Experiment gives C7H8Cl2O4 (C2) at ambient pressure a volume of 11.42 Å³/atom (100 K, diffraction).
Task: estimate the r2SCAN+D3(BJ)-ATM result for C7H8Cl2O4 (space group C2) (at 2 GPa).
Answer: V/N 10 Å³ per atom